Simulation summary

1. YPd6Zn5, (010) film, about 12 Å thick ({110} on the underlying tetragonal axes): HSE06 E_vac − E_F 4.22 eV
2. InCuRhZr, (110)-oriented slab, about 9 Å thick, with Co for the outermost Cu: HSE12+SOC E_vac − E_F 3.98 eV
3. Sn2ZrSe6, Sb substituting for Se in a sheet, 1 in 24: PBEsol (remark: doubtful) E_vac − E_F 5.43 eV
4. Sc3GeS2, (001)-oriented slab, about 11 Å thick ({110} on the underlying cubic axes), with Y for the outermost Sc: PBEsol E_vac − E_F 2.45 eV
5. Ag2Cu3 (P4/nmm), (110) surface, 8.1 Å film: HSE06 (remark: doubtful) E_vac − E_F 4.36 eV
6. (100)-oriented CuRh3Mg4 surface (#139), 8.7 Å film: r2SCAN E_vac − E_F 4.12 eV
7. SrPtSb (P-6m2), (11-20) surface, 4.5 Å film: r2SCAN E_vac − E_F 3.82 eV
8. (110)-oriented Pd4RuTi3 surface (#123), 11.2 Å film: r²SCAN+D3(BJ) E_vac − E_F 4.43 eV
9. (100)-oriented CuWTi surface (#129), 6.3 Å film: r2SCAN E_vac − E_F 3.94 eV
10. (110)-oriented Al3V2 surface (#213), 9.4 Å film: r2SCAN E_vac − E_F 4.27 eV
11. LaZrNbN3 (P21/m), (100) surface, 11.2 Å film: r²SCAN+SOC E_vac − E_F 2.97 eV
12. La3GaSi (P21/m), (100) surface, 13.7 Å film: r2SCAN E_vac − E_F 4.03 eV
13. (110)-oriented W surface (#223), 4.4 Å film: r2SCAN E_vac − E_F 4.59 eV; vs measured: W (bcc, Im-3m): work function 5.22 eV ((110) face)
14. TaZr3S8 (#166), 2D sheet, 3 layers: BEEF-vdW E_vac − E_F 5.57 eV
15. (100)-oriented PtTiSi2 surface (#31), 4.0 Å film: PBEsol E_vac − E_F 4.65 eV
16. (100)-oriented PdSr3Ba2 surface (#71), 8.8 Å film: PBEsol E_vac − E_F 2.54 eV
17. (11-20)-oriented Ta3AsP2 surface (#187), 8.3 Å film: HISS E_vac − E_F 4.30 eV
18. (100)-oriented PtCs4O4 surface (#87), 8.5 Å film: rVV10 E_vac − E_F 2.10 eV
19. (10-11)-oriented Ga8ZnNi6 surface (#148), 11.1 Å film: r²SCAN+rVV10 E_vac − E_F 4.67 eV
20. (010)-oriented Al5Co6Nb surface (#65), 6.1 Å film: vdW-DF2 E_vac − E_F 4.72 eV
21. (100)-oriented Fe4HfGe2 surface (#136), 10.4 Å film: r²SCAN+rVV10 E_vac − E_F 4.45 eV
22. MnFe2Ga (Fm-3m), (110) surface, 7.9 Å film: PBEsol (remark: not the ground state) E_vac − E_F 4.79 eV
23. CuNi2Sb, (110)-oriented slab, about 10 Å thick, with Au for the outermost Cu: MS-PBEl E_vac − E_F 4.71 eV
24. (10-10)-oriented Cu3Pt3Ti2 surface (#155), 4.0 Å film: r2SCAN E_vac − E_F 4.36 eV
25. (10-10)-oriented Ag3Au2La3 surface (#189), 12.9 Å film: r2SCAN E_vac − E_F 2.92 eV
26. YScAu2Ga2, (11-20) film, about 9 Å thick, with Hg for the outermost Au: HSE06 E_vac − E_F 4.52 eV
27. (001)-oriented BiZr2Sc surface (#63), 8.5 Å film: r²SCAN+SOC E_vac − E_F 3.65 eV
28. (100)-oriented SnRh3 surface (#139), 5.9 Å film: PBEsol E_vac − E_F 4.80 eV
29. La4GeSb, (001)-oriented slab, about 9 Å thick (on the ordered crystal's own axes), with P for the outermost Sb: LDA E_vac − E_F 3.41 eV
30. (100)-oriented Al4RhRu3 surface (#139), 6.3 Å film: r2SCAN E_vac − E_F 4.77 eV
31. (010)-oriented Mo5V6Ti surface (#65), 6.5 Å film: vdW-DF3-opt2 E_vac − E_F 4.95 eV
32. Ba2RhNi (R3m), (11-20) surface, 4.2 Å film: HISS E_vac − E_F 2.43 eV